According to GGA-PBEsol, ScZnTlC2 (P-4m2) (lattice fixed to that of ScZnInC2) has a nearest-neighbor distance averaged over all atoms of 2.226 angstrom and a mean bond length between the Tl site and its 6 nearest neighbours of 2.512 angstrom.

At the PW91 level, Sc2MnSiN4 (P-6m2) shows a density of states N(E) averaged over approximately EF ± 0.2 eV of 0.253 states/eV per atom, a spin polarization P close to the Fermi level of -43.32 % and a maximum local spin moment of 3.667 Bohr magnetons.

At the GGA-PBEsol level, Co3Cu2 (C2/m) ((100) plane strained biaxially by +1.6%) shows a cell length a of 7.901 angstrom, a lattice parameter b of 3.553 angstrom, a cell parameter along the c axis of 5.650 angstrom, a ρ_calc of 9.183 g cm⁻³, a nearest-neighbor distance averaged over all atoms of 2.437 angstrom and a minimum first-shell distance around Co of 2.402 angstrom.

According to PBE+D3(BJ), TiSnNbS6 (P3m1) has a density of states N(E) averaged over approximately EF ± 0.2 eV of 0.298 states/eV per atom.

At the r²SCAN level, ZnGaAlO4 (Imma) shows a volume per atom of 9.9 Å^3/atom.

At the LDA level, AlInGa6As8 (I-42m) (+1% uniaxial strain along [100]) shows a me* of 0.03 m₀.

According to GGA-PBEsol, Ca2Cu (Pnma) (+2.4% uniaxial strain along [100]) has a maximum distance from Ca to its first-shell neighbors of 3.407 angstrom.

At the HSE06@PBE level, Al2InGaO6 (P-6m2) shows a calculated energy gap of 3.33 eV.

According to MACE-MPA-0+D3(BJ) (machine-learned potential), zinc-blende InSb (F-43m) (remark: without LO-TO splitting) has an ω_max(Γ) of 180 cm^-1. In the lab, it shows a highest zone-centre phonon of 184.8 cm⁻¹.

According to LDA, HfSiC2 (P-4m2) has a lowest zone-centre optic mode frequency (negative when imaginary) of 215.1 cm^-1.

According to GGA-PBE, cubic perovskite KMgF3 ((001) plane strained biaxially by +1.2%) has a ρ_calc of 2.969 g cm⁻³, a nearest-neighbor distance averaged over all atoms of 2.196 angstrom, a minimum first-shell distance around Mg of 2.008 angstrom, a maximum distance from Mg to its first-shell neighbors of 2.047 angstrom and a lattice strain perpendicular to the (001) planes of -0.736 %. When unstrained KMgF3 (perovskite, Pm-3m) is measured, the density is 3.15 g/cm³ (single crystal, 293 K, bulk density).

At the PBE+D3(BJ) level, WMoSe4 (P-6m2) shows a calculated energy gap of 0.78 eV. Experimentally, Mo0.5W0.5Se2 (monolayer, P63/mmc) has an optical gap of 1.63 eV (monolayer, 12 K, photoluminescence).

At the GGA-PBEsol level, NiRu (Pmm2) shows a volume per atom of 11.9 Å^3/atom.

According to SCAN, NaHMn2O5 (Cm) (remark: not the ground state) has a density of states N(E) averaged over approximately EF ± 0.2 eV of 0.226 states/eV per atom, a spin polarization P close to the Fermi level of 48.53 % and a maximum local spin moment of 2.922 Bohr magnetons.

At the SevenNet-0 (machine-learned potential) level, corundum-type Mg4Ta2O9 shows a formation energy of -2.87 eV per atom.

According to LDA, Ge3Si (P-4m2) has a calculated direct band gap of 0.490 eV.

According to r²SCAN+D3(BJ), In2TeSe (P6_3mc) has a lowest zone-centre optic mode frequency (negative when imaginary) of 16.15 cm^-1.

At the LDA level, Pt2NiCu3 (P-3m1) ((0001) plane strained biaxially by +2%) shows a density of states N(E) averaged over approximately EF ± 0.2 eV of 0.912 states/eV per atom, a spin polarization P close to the Fermi level of -49.55 % and a maximum local spin moment of 0.713 Bohr magnetons.

At the LDA+U level, BiFeO3 (R3c) ((0001) plane strained biaxially by +1.5%) (remark: not the ground state) shows a net magnetization of 1.00 μB/atom. Experimentally, BiFeO3 (perovskite) has a saturation moment per atom of 0.01 μB (in a saturating field, 5 K, weak ferromagnetism of canted antiferromagnet, epitaxial film, SQUID magnetometry).

At the HSE level, HfZrO4 (R-3m) shows a calculated energy gap of 5.06 eV.

At the GGA-PBE level, Sc3NiC4 (Immm) shows a density of states N(E) averaged over approximately EF ± 0.2 eV of 0.291 states/eV per atom.

At the MS2 level, Li2FCl (P4/mmm) (remark: doubtful) shows a hole effective mass (harmonic mean over directions) of 0.983 m₀.

At the LDA level, K2Sn2CS (P3m1) shows a density of states N(E) averaged over approximately EF ± 0.2 eV of 0.636 states/eV per atom.

At the mBJ level, tetragonal HfO2 ((001) plane strained biaxially by -1.2%) shows a calculated energy gap of 6.51 eV. As measured, unstrained HfO2 (phase not stated) has a band gap of 5.5 eV (approximate).

At the PBE+D3(BJ) level, VOF3 (P4_1) shows a ρ_calc of 3.209 g cm⁻³, a nearest-neighbor distance averaged over all atoms of 1.729 angstrom, a cell length a of 5.306 angstrom, a cell parameter along the c axis of 9.113 angstrom and a d_min(V–any atom) of 1.567 angstrom. Experiment gives VOF3 (phase not stated) a density of 2.459 g/cm³ (293 K, pycnometry).

According to LDA, a 2D sheet of FeCoO4 has a WF of 7.70 eV.

According to GGA-PBE, MnCo (Pm-3m) has a ρ_calc of 8.147 g cm⁻³, a nearest-neighbor distance averaged over all atoms of 2.470 angstrom, a cell length a of 2.852 angstrom and a mean bond length between the Mn site and its 8 nearest neighbours of 2.470 angstrom.

According to PET-OMAD-S (machine-learned potential), InGaZnO4 (R3m) (under uniaxial strain of -1.5% in the [0001] direction) has a total energy per atom referenced to zero strain of 1.429 meV atom⁻¹ and a uniaxial tensile stress (negative in compression) of -2.602 GPa.

At the GGA-PBEsol level, a 2D sheet of HfZrS2Se2 shows an electron affinity χ of 5.26 eV.

According to PET-OMat-S (machine-learned potential), rutile CrO2 (P42/mnm) has a volume per atom of 10.0 Å^3/atom. As measured, it has a volume of 9.50 Å³/atom (diffraction).

According to GLLB-SC, CdZnW2O8 (P2) has a calculated direct band gap of 4.879 eV.

At the GGA-PBE level, KCuVN2 (P-4m2) shows a density of states N(E) averaged over approximately EF ± 0.2 eV of 0.344 states/eV per atom, a spin polarization P close to the Fermi level of 60.31 % and a maximum local spin moment of 0.914 Bohr magnetons.